## BaNbO8P2 (space group C2/m, monoclinic), under uniaxial strain of +2.25% in the [100] direction, other dimensions fixed
LDA results
remark: doubtful: a missing or small moment may come from starting with too little spin, or none
electronic DOS in a window of about ±0.4 eV centered on the Fermi energy: 0.529 states/eV per atom

## CuGaMg2S4 (space group I-42m, tetragonal)
BEEF-vdW results
direction-averaged hole mass mh (harmonic mean): 1.235 m_0

## CaAgAs (space group F-43m)
HSE06 results
calculated band gap: 0.29 eV

## Cu2GeNi3 (space group Cmmm, orthorhombic)
HSE06 results
enthalpy of formation: -0.11 eV/atom

## PdPt2Sb2 (space group R-3m, rhombohedral)
r²SCAN results
a: 4.028 angstrom
lattice parameter c: 21.28 angstrom
D_calc: 12.33 g cm⁻³
mean NN distance: 2.654 angstrom
shortest Pd nearest-neighbour distance: 2.790 angstrom
longest center-to-vertex distance in the Pd coordination polyhedron: 2.813 angstrom

## ceria (CeO2) (space group Fm-3m), -0.75% uniaxial strain along [001]
M05 results
calculated minimum direct band gap: 4.557 eV
expt.: unstrained CeO2 (cubic fluorite, Fm-3m): smallest direct gap = 3.27 eV (powder, UV-vis absorption)

## Au4Ba2Cd2HgZn (space group C222, orthorhombic)
HISS results
remark: doubtful
electronic DOS in a window of about ±0.2 eV centered on the Fermi energy: 0.427 states/eV per atom

## In3Ga2P2Bi3 (space group C2)
PBEsol results
atomic volume: 29.8 Å³/atom

## I6MgPb2 (space group C2/m, monoclinic)
LDA results
effective mass of electrons: 0.37 m_0

## InN5Sc3Y (space group Imm2, orthorhombic)
r²SCAN results
lowest zone-center optical phonon frequency (negative if imaginary): 104.1 cm^-1

## Mg2Sc2Ni (space group I4/mmm)
PBEsol results
electronic DOS in a window of about ±0.2 eV centered on the Fermi energy: 0.559 states/eV per atom
Hill-averaged shear modulus GH: 34.66 GPa
modulus of elasticity (Hill average): 87.27 GPa
C11: 134.2 GPa
C12: 21.94 GPa
C13: 44.66 GPa

## CuIn2PtTi2 (space group P-6m2, hexagonal)
MACE-MPA-0 (machine-learned potential) results
bulk elastic modulus: 112 GPa